We ran G0W0 from r²SCAN on rhombohedral CsGeBr₃ (space group R3m) (start: r²SCAN) and found that its least direct gap by G0W0 from r2SCAN is 2.76 eV and its excess of the least direct gap over the band gap by G0W0 from r2SCAN is 0.00 eV.

When Be(N₃)Br (space group P2/c) is calculated with r²SCAN+rVV10, the density is 2.67 g/cm³, the energy above competing phases is 293 meV/atom and the cohesive energy is 4.23 eV/atom.

When Sc₂TaSn₂B₄ (space group P6̄m2) is calculated with r²SCAN, the formation energy is -0.69 eV/atom.

When ZnHfN₂ (space group R3̄m) is calculated with r²SCAN+rVV10, the formation energy is -1.11 eV/atom.

When t-ZrO₂ is calculated with r²SCAN, the bulk modulus is 189 GPa. When ZrO2 (P21/c) is measured, the bulk modulus is 159 GPa (powder, 298 K, synchrotron X-ray diffraction under hydrostatic pressure).

When La2Yb2Sb3 (space group I213) is calculated with PBEsol, at 300 K with vibrations, the volume at 300 K with vibrations by PBEsol is 29.98 Å³ per atom.

We ran r²SCAN+rVV10 on Na₂Si₄O₉ (space group P1̄) and found that its formation energy is -2.83 eV/atom.

We ran linear response in PBEsol on LaNiN (space group P42/mmc) and found that its electron-phonon coupling λ is 0.40.